{"formula": "Ga4Al2P3As3", "sg": "P3m1", "case": "-0.5% uniaxial strain along [11-20]", "xc": "GFN1-xTB (tight binding)", "atomic volume [Å³/atom]": 23}
{"formula": "B-Ta2O5", "case": "-1.2% biaxial strain in the (001) plane", "measured": "unstrained Ta2O5 (Amm2): band gap 4.0 eV (powder, diffuse reflectance)", "xc": "HSE06@PBE", "computed band gap [eV]": 5.1}
{"formula": "rock-salt NaBr", "sg": "Fm-3m", "case": "-3.6% biaxial strain in the (001) plane", "measured": "unstrained NaBr (Fm-3m): electronic permittivity 2.59, refractive index 1.6412 (at 589.3 nm)", "xc": "DFT (PBEsol)", "minimum optical phonon frequency ω_min at the Γ point (imaginary modes negative) [cm^-1]": 109.5, "⟨ε∞⟩": 3.001, "n∞ (orientational average)": 1.732, "optical anisotropy Δn (ne − no)": 0.006}
{"formula": "AlB3N2P2", "sg": "R3m", "case": "at 6 GPa", "xc": "GFN1-xTB (tight binding)", "atomic volume [Å³/atom]": 10}
{"formula": "ordered In0.5Al0.5As0.5Sb0.5", "sg": "Pmm2", "xc": "PET-MAD-S 1.6 (machine-learned potential)", "atomic volume [Å³/atom]": 29}
{"formula": "Cd5ZnO6", "sg": "P-3m1", "case": "at 5 GPa", "xc": "hybrid DFT (HSE06)", "remark": "doubtful: the step to a band edge, which was taken from another method's bands, may not hold here", "computed lowest direct bandgap [eV]": 1.151}
{"formula": "Zn2HgSTe2", "sg": "P3m1", "xc": "DFT (PBEsol)", "minimum optical phonon frequency ω_min at the Γ point (imaginary modes negative) [cm^-1]": 21.35}
{"formula": "CdGe4Se2Te3", "sg": "I4mm", "xc": "DFT (PBE)", "atomic volume [Å³/atom]": 27}
{"formula": "Co2Si", "sg": "P63/mmc", "measured": "Co2Si (Co2Si type, orthorhombic, Pnma): formation enthalpy -27.6 kcal/mol, or -0.399 eV/atom", "xc": "rev-vdW-DF2", "E_f [eV per atom]": -0.4}
{"formula": "LiAuSb", "sg": "F-43m", "case": "+3% uniaxial strain along [110], other dimensions held", "xc": "DFT (LDA)", "DOS at EF [states/eV per atom]": 0.412, "average Fermi velocity [10⁵ m/s]": 8.065, "ΔE vs. the undeformed cell [meV atom⁻¹]": 4.793, "uniaxial stress σ (positive in tension) [GPa]": 2.461}
{"formula": "Ba2OsInO6", "sg": "Fm-3m", "xc": "DFT (r2SCAN)", "remark": "not the ground state", "bulk modulus K [GPa]": 161}
{"formula": "GaAlO3", "sg": "R-3", "xc": "DFT (PBE)", "E_f [eV per atom]": -2.4}
{"formula": "BaSrZrGeO6", "sg": "F-43m", "case": "on the lattice of BaSrZrSnO6", "xc": "DFT (r2SCAN)", "average nearest-neighbor distance [angstrom]": 2.191, "avg. NN distance at the Ge site (6 neighbors) [angstrom]": 1.986}
{"formula": "ordered Ge0.75Si1.25C", "sg": "P3m1", "xc": "GFN1-xTB (tight binding)", "computed band gap [eV]": 0.0}
{"formula": "wurtzite InN", "sg": "P63mc", "case": "+3% biaxial strain in the (0001) plane", "measured": "unstrained InN (P63mc): volume 15.39 Å³/atom (diffraction)", "xc": "PBE+D3", "atomic volume [Å³/atom]": 17}
{"formula": "NaTl2MnF6", "sg": "I4/mmm", "xc": "DFT (r2SCAN)", "largest atomic spin magnetic moment [μB]": 3.730}
{"formula": "NaMn2InTe4", "sg": "I-42m", "xc": "DFT (PBE)", "atomic volume [Å³/atom]": 35}
{"formula": "BaLaAu10", "sg": "Pmmm", "xc": "PET-MAD-S 1.6 (machine-learned potential)", "E_f [eV per atom]": -0.4}
{"formula": "PbCaSn2O6", "sg": "P4/mmm", "case": "at 8 GPa", "xc": "DFT (r2SCAN)", "atomic volume [Å³/atom]": 13}
{"formula": "Li4Cr3NiO8", "sg": "R-3m", "xc": "WC", "remark": "not the ground state", "largest atomic spin magnetic moment [μB]": 2.406}
{"formula": "NiPt", "sg": "Pm-3m", "case": "on the lattice of NiHg", "measured": "unstrained Ni0.5Pt0.5 (alloy, Fm-3m): ordered moment 0.28 μB (for Ni, magnetic diffuse neutron scattering)", "xc": "DFT (PBEsol)", "density of states within about 0.2 eV of the Fermi energy [states/eV per atom]": 1.789, "spin polarization near EF [%]": -58.05, "largest atomic spin magnetic moment [μB]": 0.783}
{"formula": "Al2Ir", "sg": "P4/mmm", "xc": "DFT (r2SCAN)", "ρ [g cm⁻³]": 8.052, "average nearest-neighbor distance [angstrom]": 2.548, "cell length a [angstrom]": 4.259, "unit-cell edge length c [angstrom]": 2.799, "avg. NN distance at the Ir site (8 neighbors) [angstrom]": 2.548}
{"formula": "SnCd2Te3", "sg": "I4/mmm", "xc": "DFT (PBEsol)", "E_f [eV per atom]": -0.3}
{"formula": "SnO", "sg": "Fm-3m", "measured": "SnO (P4/nmm): bulk modulus 35 GPa", "xc": "DFT (PBEsol)", "bulk modulus K [GPa]": 106}